{"compound": "Ti3V2N5", "space_group": "Immm", "method": "r²SCAN", "length of lattice vector a [Å]": 2.958, "b-axis lattice constant [Å]": 4.188, "unit cell dimension c [Å]": 14.82, "crystal density [g/cm³]": 5.708, "mean nearest-neighbor separation [Å]": 2.083, "shortest center-to-vertex distance in the V coordination polyhedron [Å]": 2.084}
{"compound": "Ti2MnFe", "space_group": "P4/mmm", "system": "(001)-plane biaxial strain: +0.75%", "method": "PBE+D2", "net magnetic moment μ [μB per atom]": 0.14}
{"compound": "In2GaAl2P5", "space_group": "Cm", "system": "(001)-plane biaxial strain: -2%", "method": "AM05", "calculated energy band gap [eV]": 1.38}
{"compound": "In2B2PSb3", "space_group": "P3m1", "method": "PET-OMAD-S (machine-learned potential)", "arithmetic mean of the Voigt and Reuss shear moduli [GPa]": 29.21, "E_Hill [GPa]": 76.26, "elastic stiffness coefficient c11 [GPa]": 93.59, "elastic stiffness coefficient c12 [GPa]": 37.30, "elastic stiffness coefficient c13 [GPa]": 48.90, "elastic stiffness coefficient c33 [GPa]": 149.3}
{"compound": "TaW", "space_group": "Cmmm", "method": "r2SCAN+rVV10", "calculated energy band gap [eV]": 0.00}
{"compound": "Ta", "space_group": "Fm-3m", "method": "SCAN", "cell volume per atom [Å3/atom]": 18.1, "expt.": "Ta (P-421m): volume = 18.41 Å³/atom (diffraction)"}
{"compound": "CaPdO2", "space_group": "P4/mmm", "method": "AM05", "calculated energy band gap [eV]": 0.00}
{"compound": "LaSiGeTaO8", "space_group": "I-4m2", "system": "(100)-plane biaxial strain: +1.5%", "method": "HSE06@PBE", "calculated lowest direct bandgap [eV]": 4.939}
{"compound": "delafossite CuInO2", "space_group": "R-3m", "system": "+1.5% biaxial strain in the (11-20) plane", "method": "GGA-PBEsol", "length of lattice vector a [Å]": 3.334, "unit cell dimension c [Å]": 17.52, "crystal density [g/cm³]": 6.310, "mean nearest-neighbor separation [Å]": 1.925, "shortest center-to-vertex distance in the In coordination polyhedron [Å]": 2.187, "distance from indium to the furthest atom in its first coordination sphere [Å]": 2.213, "expt.": "unstrained CuInO2 (delafossite, R-3m): a = 3.292, c = 17.388 Å"}
{"compound": "delafossite LaCuO2", "space_group": "R-3m", "method": "HSE", "calculated energy band gap [eV]": 3.94}
{"compound": "Ba3Au2", "space_group": "R-3", "system": "at 3 GPa", "method": "PET-OMat-S (machine-learned potential)", "cell volume per atom [Å3/atom]": 35.1}
{"compound": "LiPd", "space_group": "P-6m2", "system": "(10-10)-plane biaxial strain: +3%", "method": "r²SCAN", "DOS near EF (about ±0.2 eV) [states/eV per atom]": 0.306, "avg. Fermi velocity vF [10⁵ m/s]": 7.794, "strain energy per atom [meV atom⁻¹]": 9.392, "average in-plane stress (σxx + σyy)/2 (tensile > 0) [GPa]": 3.653}
{"compound": "rock-salt LiI", "method": "GGA-PBEsol", "cell volume per atom [Å3/atom]": 25.7, "expt.": "volume = 27.00 Å³/atom (diffraction)"}
{"compound": "Pb2ZrTiO6", "space_group": "I4mm", "system": "+2% biaxial strain in (100), no Poisson relaxation", "method": "PET-OMAD-S (machine-learned potential)", "strain energy per atom [meV atom⁻¹]": 8.092, "average in-plane stress (σxx + σyy)/2 (tensile > 0) [GPa]": 4.533}
{"compound": "Zn4S2SeTe", "space_group": "P3m1", "method": "SCAN", "remark": "doubtful: it includes the strain energy of another functional's geometry", "formation energy [eV atom⁻¹]": -0.75}
{"compound": "PbSnSSe", "space_group": "P-6m2", "method": "HSE", "calculated lowest direct bandgap [eV]": 1.107}
{"compound": "MgZnO2", "space_group": "P3m1", "system": "uniaxially strained by -2.4% along [11-20]", "method": "GGA-PBE", "average Poisson strain [%]": 0.820}
{"compound": "alpha-Hf", "method": "MS2", "cell volume per atom [Å3/atom]": 21.6, "expt.": "volume = 22.38 Å³/atom (diffraction)"}
{"compound": "Sr2ZrGeO6", "space_group": "Fm-3m", "method": "r²SCAN", "cell volume per atom [Å3/atom]": 12.5}
{"compound": "L12 Pt3Ag", "space_group": "Pm-3m", "method": "WC+SOC", "avg. Fermi velocity vF [10⁵ m/s]": 3.756}
{"compound": "Mg3ScGaO6", "space_group": "R3m", "method": "SevenNet-l3i5 (machine-learned potential)", "formation energy [eV atom⁻¹]": -2.67}
{"compound": "SnO2", "space_group": "C2", "system": "-2% biaxial strain in the (001) plane", "method": "rigid-ion Morse (force field)", "cell volume per atom [Å3/atom]": 31.5, "expt.": "unstrained SnO2 (P42/mnm): volume = 11.92 Å³/atom (diffraction)"}
{"compound": "Ge5SiN8", "space_group": "R-3m", "system": "+1% biaxial strain in the (0001) plane", "method": "r2SCAN+rVV10", "remark": "doubtful: it includes the strain energy of another functional's geometry", "strain energy per atom [meV atom⁻¹]": 2.664}
{"compound": "LiIn5Te8", "space_group": "C2", "method": "PET-OMat-S+D3(BJ) (machine-learned potential)", "remark": "without LO-TO splitting", "highest-frequency Γ mode without LO–TO splitting [1/cm]": 358}
{"compound": "LiPd4AuAl2", "space_group": "R-3m", "method": "GGA-PBEsol", "crystal density [g/cm³]": 10.04, "mean nearest-neighbor separation [Å]": 2.551, "length of lattice vector a [Å]": 4.275, "unit cell dimension c [Å]": 21.43, "mean Au-site bond distance (CN = 14) [Å]": 2.861}
{"compound": "InNbO4", "space_group": "Cmmm", "system": "+3.6% biaxial strain in the (010) plane", "method": "GGA-PBEsol", "distance from indium to the furthest atom in its first coordination sphere [Å]": 2.219, "εzz (z normal to the (010) plane) [%]": -2.050}
{"compound": "trigonal Se", "space_group": "P3221", "system": "-3.6% biaxial strain in (10-10), no Poisson relaxation", "method": "PET-OMat-S+D3(BJ) (machine-learned potential)", "strain energy per atom [meV atom⁻¹]": 15.93, "average in-plane stress (σxx + σyy)/2 (tensile > 0) [GPa]": -2.984}
{"compound": "FeI3O9", "space_group": "P63", "system": "ε = +2.4% along [0001], all other strain components zero", "method": "GGA-PBE", "remark": "not the ground state", "mean nearest-neighbor separation [Å]": 1.851, "shortest center-to-vertex distance in the O coordination polyhedron [Å]": 1.800, "distance from oxygen to the furthest atom in its first coordination sphere [Å]": 2.044}
{"compound": "InAl2", "space_group": "I4/mmm", "system": "at 8 GPa", "method": "GGA-PBEsol", "(V − V0)/V0 [%]": -9.687}
{"compound": "Ba2ZrTiO6", "space_group": "P4/mmm", "method": "HSE03", "calculated lowest direct bandgap [eV]": 3.474}
{"compound": "NaNbN2", "space_group": "R-3m", "method": "SCAN", "hole effective mass (harmonic mean over directions) [mₑ]": 0.310}
{"compound": "IrHf2NbO8", "space_group": "Cmm2", "system": "ε = +2.4% along [100], all other strain components zero", "method": "PET-OMat-S (machine-learned potential)", "strain energy per atom [meV atom⁻¹]": 8.966, "tension-positive uniaxial stress [GPa]": 9.320}